First-principles data

Task: estimate the optB88-vdW//rev-vdW-DF2 result for HfZn22 (Fd-3m) (remark: not checked against measurements).
Answer: formation energy from the elements -0.04 eV per atom

Q: What does optB88-vdW//rev-vdW-DF2 give for Sc2Al (P6_3/mmc, No. 194)?
A: The formation energy from the elements is -0.38 eV per atom.

Experiment gives TaN (phase not stated) a formation enthalpy of -252 kJ/mol (298 K).
Q: What does r²SCAN give for TaN (tantalum mononitride) (P-6m2, No. 187)?
A: The formation energy from the elements is -1.33 eV per atom.

Experimentally, ZrAl3 (I4/mmm) has a formation enthalpy of -206 kJ/mol (at 298 K, by solution calorimetry).
Task: estimate the RPBE//rev-vdW-DF2 result for D023 zirconium trialuminide (I4/mmm, No. 139).
Answer: formation energy from the elements -0.48 eV per atom

When CoAl (Pm-3m) is measured, the formation enthalpy is -26 kcal/mol (298 K).
Q: What does RPBE on rescaled r²SCAN geometries give for CoAl (cobalt aluminide) (Pm-3m, No. 221) (remark: run without spin, though r2SCAN would give the crystal moments)?
A: The formation energy from the elements is -0.58 eV per atom.

Experiment gives HfB2 (P6/mmm) a formation enthalpy of -328.9 kJ/mol (hexagonal, 298 K).
Q: What does PBEsol on r²SCAN geometries give for HfB2 (hafnium diboride) (P6/mmm, No. 191)?
A: The formation energy from the elements is -1.08 eV per atom.

When PtSi (Pnma) is measured, the formation enthalpy is -120 kJ/mol (298.15 K).
Task: estimate the r²SCAN+rVV10//rev-vdW-DF2 in VASP result for orthorhombic platinum silicide.
Answer: formation energy from the elements -0.69 eV per atom

In the lab, HfN (Fm-3m) shows a formation enthalpy of -88.2 kcal/mol (B1, 298 K).
Task: estimate the r²SCAN result for HfN (hafnium mononitride) (Fm-3m, No. 225).
Answer: formation energy from the elements -1.92 eV per atom

Task: estimate the rev-vdW-DF2 result for ScI3 (scandium triiodide) (R-3, No. 148) (remark: not checked against measurements).
Answer: formation energy from the elements (from solid Sc and I₂ gas) -1.58 eV per atom

Q: What does optB88-vdW//rev-vdW-DF2 give for AlI3 (P21/c) (remark: not checked against measurements)?
A: The formation energy from the elements (from solid Al and I₂ gas) is -1.04 eV per atom.

Task: estimate the optB88-vdW//rev-vdW-DF2 result for γ-Nb4N3 (I4/mmm) (remark: not checked against measurements).
Answer: formation energy from the elements -1.14 eV per atom

Measurements on RuSi (phase not stated) find a formation enthalpy of -84.5 kJ/mol (298 K).
Q: What does r²SCAN+rVV10 on rescaled r²SCAN geometries give for RuSi (ruthenium monosilicide) (Pm-3m, No. 221)?
A: The formation energy from the elements is -0.66 eV per atom.

Measurements on ZrH2 (I4/mmm) find a formation enthalpy of -165 kJ/mol (298 K).
Q: What does rev-vdW-DF2 give for ε-ZrH2 (I4/mmm) (remark: not checked against measurements)?
A: The formation energy from the elements is -0.60 eV per atom.

Task: estimate the RPBE//rev-vdW-DF2 result for Ta3B4 (Immm, No. 71) (remark: not checked against measurements).
Answer: formation energy from the elements -0.76 eV per atom

In experiments on NbN (phase not stated), the formation enthalpy is -59 kcal/mol (298 K).
Q: What does PBEsol on r²SCAN geometries give for NbN (niobium mononitride) (P-6m2, No. 187)?
A: The formation energy from the elements is -1.33 eV per atom.

Measurements on Ta5Si3 (I4/mcm) find a formation enthalpy of -335 kJ/mol, or -0.434 eV/atom (298 K).
Task: estimate the rev-vdW-DF2 result for α-pentatantalum trisilicide.
Answer: formation energy from the elements -0.58 eV per atom

Experiment gives TaCl5 (C2/m) a formation enthalpy of -859 kJ/mol (monoclinic, 298 K).
Task: estimate the rev-vdW-DF2 result for TaCl5 (tantalum pentachloride) (C2/m, No. 12) (remark: not checked against measurements; has imaginary modes).
Answer: formation energy from the elements -1.52 eV per atom

When ZrCl4 (P2/c) is measured, the formation enthalpy is -980.5 kJ/mol (single crystal, 298 K).
Task: estimate the RPBE//rev-vdW-DF2 result for ZrCl4 (P2/c) (remark: not checked against measurements; has imaginary modes).
Answer: formation energy from the elements -1.76 eV per atom

Q: What does r²SCAN+rVV10//rev-vdW-DF2 give for Rh2Si (Pnma, No. 62)?
A: The formation energy from the elements is -0.75 eV per atom.

Task: estimate the r²SCAN+rVV10//rev-vdW-DF2 result for WAl5 (P6_322, No. 182).
Answer: formation energy from the elements -0.17 eV per atom

Measurements on TiSi (orthorhombic, Pnma) find a formation enthalpy of -39.2 kcal/mol.
Task: estimate the r²SCAN+rVV10 on rescaled r²SCAN geometries result for TiSi (Pnma).
Answer: formation energy from the elements -0.82 eV per atom

Q: What does RPBE//rev-vdW-DF2 give for MoBr3 (molybdenum tribromide) (P6_3/mcm, No. 193) (remark: not checked against measurements; has imaginary modes; open d shells are described poorly without a U)?
A: The formation energy from the elements (from solid Mo and Br₂ gas) is -0.57 eV per atom.

Experiment gives RuAl (Pm-3m) a formation enthalpy of -120 kJ/mol.
Task: estimate the rev-vdW-DF2 in VASP result for B2 ruthenium aluminide (Pm-3m, No. 221).
Answer: formation energy from the elements -0.63 eV per atom

Q: What does r²SCAN+rVV10//rev-vdW-DF2 give for HfP2 (hafnium diphosphide) (Pnma, No. 62) (remark: not checked against measurements)?
A: The formation energy from the elements (from solid Hf and black phosphorus) is -1.04 eV per atom.